{"compound": "lanthanum polonide (LaPo)", "space_group": "#225", "system": "neutral polonium self-interstitial, 32-atom simulation cell", "method": "DFT (PBEsol)", "DOS within ~0.4 eV of EF [states/eV per atom]": 0.760}
{"compound": "CuSc8C4", "space_group": "#2", "method": "DFT (LDA)", "DOS within ~0.4 eV of EF [states/eV per atom]": 0.848}
{"compound": "GaAu2Ba5", "space_group": "#140", "system": "neutral gold antisite on the gallium site, 32-atom simulation cell", "method": "hybrid DFT (HSE06)", "DOS within ~0.4 eV of EF [states/eV per atom]": 0.804}
{"compound": "MnCuBr6", "space_group": "#12", "method": "DFT (LDA)", "DOS within ~0.4 eV of EF [states/eV per atom]": 0.778, "spin polarisation in the vicinity of the Fermi level [%]": 6.29, "largest atomic spin magnetic moment [Bohr magnetons]": 3.293}
{"compound": "ScAgGa", "space_group": "P31m", "system": "Au substituting for Ag (next to 3 Ga and 6 Sc), 1 in 9", "method": "hybrid DFT (HSE06)", "DOS within ~0.4 eV of EF [states/eV per atom]": 0.308}
{"compound": "5H-CaAlSi", "space_group": "P-6m2", "system": "Zr substituting for Ca (site 3 of 3), 1 in 15", "method": "vdW-DF2", "DOS within ~0.4 eV of EF [states/eV per atom]": 0.322}
{"compound": "gamma-Nb4N3", "space_group": "#139", "system": "substitutional cerium on the niobium site (4-fold site), 12.5% Ce doping", "method": "DFT (r2SCAN)", "DOS within ~0.4 eV of EF [states/eV per atom]": 0.561}
{"compound": "AuMn2C", "space_group": "#194", "method": "hybrid DFT (HSE06)", "DOS within ~0.4 eV of EF [states/eV per atom]": 0.335, "spin polarisation in the vicinity of the Fermi level [%]": -24.82, "largest atomic spin magnetic moment [Bohr magnetons]": 3.205}
{"compound": "Ca2Zn4Ga3Si", "space_group": "P-4m2", "method": "r2SCAN-L", "DOS within ~0.4 eV of EF [states/eV per atom]": 0.308}
{"compound": "Zn6Mg6Ca", "space_group": "#191", "system": "substitutional cadmium on the magnesium site (15-fold site), substituted fraction x = 1/18", "method": "hybrid DFT (HSE06)", "DOS within ~0.4 eV of EF [states/eV per atom]": 0.270}
{"compound": "Y4LaSe5", "space_group": "#166", "system": "neutral hydrogen interstitial defect, 30-atom simulation cell", "method": "HISS", "DOS within ~0.4 eV of EF [states/eV per atom]": 0.391}
{"compound": "D019 Fe3Ge", "space_group": "P63/mmc", "method": "hybrid DFT (HSE06)", "DOS within ~0.4 eV of EF [states/eV per atom]": 0.337, "spin polarisation in the vicinity of the Fermi level [%]": -33.62, "largest atomic spin magnetic moment [Bohr magnetons]": 3.105, "experimental value": "ordered moment = 2 μB (hexagonal kagome, Mn3Sn type, for Fe)"}
{"compound": "Mg6Y6Rh2Ag2ZnAu", "space_group": "P-6", "method": "TM", "DOS within ~0.4 eV of EF [states/eV per atom]": 0.747}
{"compound": "AlZnBa4", "space_group": "#123", "system": "neutral argon interstitial defect, 24-atom simulation cell", "method": "DFT (PBEsol)", "DOS within ~0.4 eV of EF [states/eV per atom]": 0.902}
{"compound": "CdSb2", "space_group": "#164", "system": "substitutional lead on the antimony site, substituted fraction x = 1/18", "method": "hybrid DFT (HSE06)", "DOS within ~0.4 eV of EF [states/eV per atom]": 0.363}
{"compound": "TaMo5Pt10", "space_group": "Immm", "method": "DFT (PBEsol)", "DOS within ~0.4 eV of EF [states/eV per atom]": 1.054, "Voigt–Reuss–Hill shear modulus [GPa]": 121.0, "VRH-averaged elastic modulus E [GPa]": 318.4, "Γ-point frequency of the computational cell's topmost phonon branch [cm^-1]": 222.9, "Mo3Pt5–Ta3Pt5 mixing energy (Cmmm endmembers as reference) [meV per atom]": 28.09, "Poisson's ratio from the Hill-averaged bulk and shear moduli": 0.316}
{"compound": "V2Ti2GeSi", "space_group": "#99", "system": "neutral germanium antisite on the titanium site (next to 4 Ge and 1 Si), 24-atom simulation cell", "method": "vdW-DF3-opt2", "DOS within ~0.4 eV of EF [states/eV per atom]": 0.675}
{"compound": "VHfS4", "space_group": "#164", "method": "MS1", "DOS within ~0.4 eV of EF [states/eV per atom]": 0.327, "spin polarisation in the vicinity of the Fermi level [%]": 84.53, "largest atomic spin magnetic moment [Bohr magnetons]": 1.383}
{"compound": "ScY2As2", "space_group": "#127", "system": "neutral arsenic self-interstitial, 30-atom simulation cell", "method": "r2SCAN+SOC", "DOS within ~0.4 eV of EF [states/eV per atom]": 0.566}
{"compound": "GaFeMn2", "space_group": "#225", "system": "neutral gallium vacancy, 32-atom simulation cell", "method": "mBEEF", "DOS within ~0.4 eV of EF [states/eV per atom]": 0.728, "spin polarisation in the vicinity of the Fermi level [%]": 24.09, "net magnetic moment of the simulation cell (spin only) [Bohr magnetons]": 61.78, "largest atomic spin magnetic moment [Bohr magnetons]": 3.323}
{"compound": "AuSr8N4", "space_group": "#166", "system": "substitutional barium on the strontium site (site 1 of 2), substituted fraction x = 1/16", "method": "DFT (PBEsol)", "DOS within ~0.4 eV of EF [states/eV per atom]": 0.272}
{"compound": "body-centered cubic gold", "method": "WC", "DOS within ~0.4 eV of EF [states/eV per atom]": 0.275}
{"compound": "Ni7Ge4", "space_group": "#187", "system": "neutral nickel vacancy (site 1 of 4), 33-atom simulation cell", "method": "DFT (r2SCAN)", "DOS within ~0.4 eV of EF [states/eV per atom]": 0.525}
{"compound": "VTi2Hf3N6", "space_group": "#156", "system": "substitutional ruthenium on the vanadium site, substituted fraction x = 1/4", "method": "BEEF-vdW", "DOS within ~0.4 eV of EF [states/eV per atom]": 0.392, "spin polarisation in the vicinity of the Fermi level [%]": 5.68, "net magnetic moment of the simulation cell (spin only) [Bohr magnetons]": 2.033, "largest atomic spin magnetic moment [Bohr magnetons]": 0.610}
{"compound": "IrLi5O4", "space_group": "#12", "system": "neutral hydrogen interstitial defect, 30-atom simulation cell", "method": "MS1", "DOS within ~0.4 eV of EF [states/eV per atom]": 0.190, "spin polarisation in the vicinity of the Fermi level [%]": -84.29, "net magnetic moment of the simulation cell (spin only) [Bohr magnetons]": 5, "largest atomic spin magnetic moment [Bohr magnetons]": 1.353}
{"compound": "Zn2TiHf", "space_group": "#225", "system": "substitutional mercury on the zinc site, substituted fraction x = 1/16", "method": "hybrid DFT (HSE06)", "DOS within ~0.4 eV of EF [states/eV per atom]": 0.375}
{"compound": "SnNiY", "space_group": "#157", "method": "r2SCAN+rVV10", "DOS within ~0.4 eV of EF [states/eV per atom]": 0.405}
{"compound": "Zr5Ge3", "space_group": "#193", "system": "substitutional tantalum on the zirconium site (15-fold site), substituted fraction x = 1/20", "method": "DFT (PBEsol)", "DOS within ~0.4 eV of EF [states/eV per atom]": 0.571}
{"compound": "Ni2HfSi2", "space_group": "#139", "system": "substitutional calcium on the hafnium site, substituted fraction x = 1/5", "method": "rev-vdW-DF2", "DOS within ~0.4 eV of EF [states/eV per atom]": 0.569}
{"compound": "dimagnesium silicide (Mg2Si)", "space_group": "#189", "system": "neutral silicon vacancy (site 1 of 2), 54-atom simulation cell", "method": "MS-PBEl", "DOS within ~0.4 eV of EF [states/eV per atom]": 0.206}
{"compound": "PdMg5", "space_group": "#123", "system": "neutral magnesium antisite on the palladium site, 24-atom simulation cell", "method": "hybrid DFT (HSE06)", "DOS within ~0.4 eV of EF [states/eV per atom]": 0.335}
{"compound": "Sc3Pt2Ag3", "space_group": "P31m", "system": "neutral Ag vacancy, 24-atom cell", "method": "DFT (PBEsol)", "DOS within ~0.4 eV of EF [states/eV per atom]": 0.623}